* AgAu2Sc2InO6 [C2/m]: r2SCAN average volume per atom 14.2 Å³ per atom
* Bi7RuO8(NO3)8 [No. 3]: r2SCAN+rVV10 enthalpy of formation -0.75 eV per atom
* hexagonal perovskite BaNiO3: r2SCAN average volume per atom 13.2 Å³ per atom [lab value: volume = 13.20 Å³/atom (diffraction)]
* Ca2Ge7O16 [No. 117]: G0W0 with spin-orbit coupling calculated energy band gap 5.99 eV [lab value: optical gap = 5.5 eV (powder, diffuse reflectance)]